Simulation summary

- Zr₂TiNbSb₂ (space group Immm): r2SCAN meta-GGA crystallographic density D_x 7.54 g/cm3, cohesive energy E_c 5.29 eV/atom, density of states at the Fermi level 0.47 per eV per atom
- Au₂SbI (space group C2/m): r2SCAN+rVV10 net spin moment 0.00 μB per atom
- TaN (space group P-6), along: 0 0 1: r2SCAN meta-GGA ideal tensile strength along the c axis 101.3 GPa, ε at σ_max in tension 32 %
- Mn₅Ga₂O₈ (space group I-42m): r2SCAN+U, by a search for non-collinear orders net magnetisation with non-collinear spins allowed 1.91 μB per formula unit
- Y₂VTe₅ (space group Pbam): r2SCAN+rVV10 net spin moment 0.00 μB per atom
- SnNbSe₄ (space group P-1): r2SCAN+rVV10 crystallographic density D_x 5.84 g/cm3, energy above the convex hull of competing phases 78 meV atom⁻¹, cohesive energy E_c 4.16 eV/atom, density of states at the Fermi level 0.21 per eV per atom
- Sr₂CoSe₄ (space group P2₁/c): r2SCAN meta-GGA volume per atom 25.8 Å³/atom
- Cs₂CuFeCl₆ (space group I4/mmm): r2SCAN+U+rVV10 volume per atom 25.1 Å³/atom
- BiTiOsO₆(02-21) slab (space group R3): r2SCAN meta-GGA surface formation energy 0.79 J m⁻²
- NaBaAlTeO₆ (space group F-43m): r2SCAN meta-GGA shear modulus 101 GPa, Young's modulus E 252 GPa
- ThSiO4 (space group I41/amd): PBE0 volume per atom 13.4 Å³/atom [lab value: volume = 13.43 Å³/atom (diffraction)]
- Fe₁₁Ni₉Si₁₂ (space group Amm2), double counting: fixed, bands: r2scan, kelvin: 600: r2SCAN+DMFT at 600 K with a fixed double counting proportion of states on the magnetic ions at the poorer edge of the DMFT band gap, defined as 0 if the gap is absent or set by a broad band 0.00 %
- Ti₂Fe₂RhSn (space group P-3m1): r2SCAN meta-GGA bulk modulus K 152 GPa
- SrCo₂NbN₃ (space group Cmcm): r2SCAN meta-GGA (remark: the magnetic order is undecided) net spin moment 0.54 μB per atom
- NbCo (space group Pnma): r2SCAN meta-GGA volume per atom 14.3 Å³/atom
- NbMnAuSnSi (space group P2₁/m): r2SCAN meta-GGA largest site-resolved magnetic moment 3.18 Bohr magnetons, energy of the lowest non-ferromagnetic order relative to the ferromagnetic state -28 meV per magnetic atom